Simulation summary

When CuGa$_4$Ru$_3$ in R-3m, rhombohedral (P = 4 GPa) is calculated with r2SCAN meta-GGA, the a is 4.212 angstrom, the c-axis length is 20.55 angstrom, the D$_{calc}$ is 10.19 g/cm³, the mean nearest-neighbour (NN) spacing is 2.536 angstrom, the shortest Ga–neighbor distance in the first coordination shell is 2.510 angstrom and the distance from Ga to its farthest first-shell neighbor is 2.967 angstrom.
When S$_7$Sn$_3$TeZr in P3m1, trigonal is calculated with r2SCAN+rVV10, the a is 3.712 angstrom, the c-axis length is 24.32 angstrom, the D$_{calc}$ is 4.573 g/cm³, the mean nearest-neighbour (NN) spacing is 2.608 angstrom, the shortest Sn–neighbor distance in the first coordination shell is 2.582 angstrom and the distance from Sn to its farthest first-shell neighbor is 2.594 angstrom.
When AlHfN$_3$Nb in P3m1, trigonal is calculated with r2SCAN meta-GGA, the a is 3.068 angstrom, the c-axis length is 7.631 angstrom, the D$_{calc}$ is 9.088 g/cm³ and the mean nearest-neighbour (NN) spacing is 2.118 angstrom.
When VAg8 in I4/mmm (no spin) is calculated with DFT (PBEsol), the a is 8.709 angstrom, the c-axis length is 3.877 angstrom, the D$_{calc}$ is 10.32 g/cm³ and the mean nearest-neighbour (NN) spacing is 2.798 angstrom.
We ran r2SCAN meta-GGA on MnO$_4$Pd in P2$_1$/c, monoclinic and found that its a is 5.439 angstrom, its length of lattice vector b is 4.365 angstrom, its c-axis length is 5.419 angstrom, its D$_{calc}$ is 6.338 g/cm³, its mean nearest-neighbour (NN) spacing is 1.891 angstrom and its angle β between the conventional lattice vectors a and c is 113.4 °.
When MgHgGe2P4 in I-4 (+1.2% uniaxial strain along [001]) is calculated with HSE06 hybrid DFT, the a is 5.705 angstrom, the c-axis length is 10.90 angstrom, the D$_{calc}$ is 4.625 g/cm³, the mean nearest-neighbour (NN) spacing is 2.386 angstrom, the shortest P–neighbor distance in the first coordination shell is 2.334 angstrom and the distance from P to its farthest first-shell neighbor is 2.561 angstrom.
We ran DFT (PBEsol) on Ir12Co2Ni in I4/m (+0.8% biaxial strain in the (001) plane) and found that its a is 6.013 angstrom, its c-axis length is 11.22 angstrom, its D$_{calc}$ is 20.33 g/cm³, its mean nearest-neighbour (NN) spacing is 2.649 angstrom, its shortest Ir–neighbor distance in the first coordination shell is 2.644 angstrom and its distance from Ir to its farthest first-shell neighbor is 2.736 angstrom.
We ran r2SCAN+D3(BJ) on SnTe$_8$TiZr$_2$ in C2/m, monoclinic and found that its a is 13.90 angstrom, its length of lattice vector b is 8.035 angstrom, its c-axis length is 8.224 angstrom, its D$_{calc}$ is 6.019 g/cm³, its mean nearest-neighbour (NN) spacing is 2.844 angstrom and its angle β between the conventional lattice vectors a and c is 124.7 °.
When BrCN in P4/nmm, tetragonal is calculated with HSE06+D3, the a is 5.099 angstrom, the c-axis length is 5.759 angstrom, the D$_{calc}$ is 2.349 g/cm³, the mean nearest-neighbour (NN) spacing is 1.363 angstrom, the shortest C–neighbor distance in the first coordination shell is 1.157 angstrom and the distance from C to its farthest first-shell neighbor is 1.157 angstrom. Experiment gives BrCN (Pmmn) a density of 2.015 g/cm³ (293 K).
We ran r2SCAN+D3(BJ) on GaInSeTe in P-6m2, hexagonal and found that its a is 4.035 angstrom, its c-axis length is 16.89 angstrom, its D$_{calc}$ is 5.456 g/cm³ and its mean nearest-neighbour (NN) spacing is 2.634 angstrom.
When B$_3$KS$_5$ in P1, triclinic is calculated with HSE06 hybrid DFT, the a is 5.466 angstrom, the length of lattice vector b is 6.053 angstrom, the c-axis length is 6.390 angstrom, the D$_{calc}$ is 2.006 g/cm³ and the mean nearest-neighbour (NN) spacing is 1.976 angstrom.
When Nb$_3$Ta$_5$ in P4/mmm, tetragonal ((001)-plane biaxial strain: +0.75%) is calculated with r2SCAN meta-GGA, the a is 3.330 angstrom, the c-axis length is 13.12 angstrom, the D$_{calc}$ is 13.50 g/cm³, the mean nearest-neighbour (NN) spacing is 2.864 angstrom, the shortest Nb–neighbor distance in the first coordination shell is 2.862 angstrom and the distance from Nb to its farthest first-shell neighbor is 2.871 angstrom.
When LiNa$_2$S$_4$Sb in I-4, tetragonal (I-4 ordering, 100% unlike pairs) is calculated with DFT (PBEsol), the a is 6.854 angstrom, the c-axis length is 7.972 angstrom, the D$_{calc}$ is 2.686 g/cm³ and the mean nearest-neighbour (NN) spacing is 2.509 angstrom.
We ran r2SCAN meta-GGA on La$_2$Pd$_2$Tl in P4/mbm, tetragonal (P = 4.5 GPa) and found that its a is 7.862 angstrom, its c-axis length is 3.845 angstrom, its D$_{calc}$ is 9.714 g/cm³, its mean nearest-neighbour (NN) spacing is 2.905 angstrom, its shortest Pd–neighbor distance in the first coordination shell is 2.801 angstrom and its distance from Pd to its farthest first-shell neighbor is 3.103 angstrom.
We ran r2SCAN+D3(BJ) on C$_{14}$H$_{10}$B$_2$Cl$_4$O$_4$ in P-1, triclinic (remark: doubtful: two programs disagree under rVV10) and found that its a is 7.520 angstrom.
We ran r2SCAN meta-GGA on GaNiZr$_4$ in P4/mcc, tetragonal (P = 6 GPa) and found that its a is 6.531 angstrom, its c-axis length is 5.208 angstrom, its D$_{calc}$ is 7.375 g/cm³, its mean nearest-neighbour (NN) spacing is 2.687 angstrom, its shortest Ni–neighbor distance in the first coordination shell is 2.604 angstrom and its distance from Ni to its farthest first-shell neighbor is 2.728 angstrom.
We ran HSE06+D3 on chloranil (C$_6$Cl$_4$O$_2$) ((001)-plane biaxial strain: +1.5%) and found that its a is 8.828 angstrom, its length of lattice vector b is 5.926 angstrom, its c-axis length is 8.628 angstrom, its D$_{calc}$ is 1.886 g/cm³, its mean nearest-neighbour (NN) spacing is 1.413 angstrom and its shortest Cl–neighbor distance in the first coordination shell is 1.684 angstrom. Experiment gives C6Cl4O2 (P21/c) a = 8.575, b = 5.69, c = 8.7 Å (single crystal, 100 K, single-crystal X-ray diffraction, on the paper's own axes).
When Al$_6$Co$_8$InSi in Fmmm, orthorhombic (ferromagnetic configuration) is calculated with DFT (PBEsol), the a is 5.784 angstrom, the length of lattice vector b is 8.034 angstrom, the c-axis length is 15.96 angstrom, the D$_{calc}$ is 6.952 g/cm³ and the mean nearest-neighbour (NN) spacing is 2.437 angstrom.
When Co$_2$Fe$_2$Mn$_3$ in Fmmm, orthorhombic (P = 6 GPa) is calculated with r2SCAN meta-GGA (remark: doubtful: the run may have ended in a false, metastable or unconverged electronic or spin state), the a is 2.741 angstrom, the length of lattice vector b is 4.030 angstrom, the c-axis length is 28.09 angstrom, the D$_{calc}$ is 8.444 g/cm³, the mean nearest-neighbour (NN) spacing is 2.415 angstrom and the shortest Fe–neighbor distance in the first coordination shell is 2.406 angstrom.
We ran DFT (PBEsol) on CrN$_2$W in Cm, monoclinic and found that its a is 4.918 angstrom, its length of lattice vector b is 2.879 angstrom, its c-axis length is 5.512 angstrom, its D$_{calc}$ is 11.74 g/cm³, its mean nearest-neighbour (NN) spacing is 2.095 angstrom and its angle β between the conventional lattice vectors a and c is 107.0 °.
We ran r2SCAN meta-GGA on GaPdPt$_2$Sc$_4$ in R-3m, rhombohedral and found that its a is 4.668 angstrom, its c-axis length is 22.88 angstrom, its D$_{calc}$ is 8.606 g/cm³, its mean nearest-neighbour (NN) spacing is 2.830 angstrom, its shortest Sc–neighbor distance in the first coordination shell is 2.810 angstrom and its distance from Sc to its farthest first-shell neighbor is 3.295 angstrom.
When La4CoAg2 in C2/m (at 6 GPa) is calculated with DFT (PBEsol), the a is 11.14 angstrom, the length of lattice vector b is 4.989 angstrom, the c-axis length is 6.229 angstrom, the D$_{calc}$ is 8.534 g/cm³, the mean nearest-neighbour (NN) spacing is 2.640 angstrom and the shortest Co–neighbor distance in the first coordination shell is 2.514 angstrom.
When Mg2Au2Ga in Immm is calculated with r2SCAN meta-GGA, the a is 4.260 angstrom, the length of lattice vector b is 5.585 angstrom, the c-axis length is 7.871 angstrom, the D$_{calc}$ is 9.086 g/cm³, the mean nearest-neighbour (NN) spacing is 2.680 angstrom and the shortest Au–X distance (X any atom) is 2.578 angstrom.
When Fe$_2$NiPd$_3$Pt$_2$ in Amm2, orthorhombic is calculated with DFT (PBEsol), the a is 2.687 angstrom, the length of lattice vector b is 5.373 angstrom, the c-axis length is 14.97 angstrom, the D$_{calc}$ is 13.52 g/cm³, the mean nearest-neighbour (NN) spacing is 2.580 angstrom and the shortest Fe–neighbor distance in the first coordination shell is 2.520 angstrom.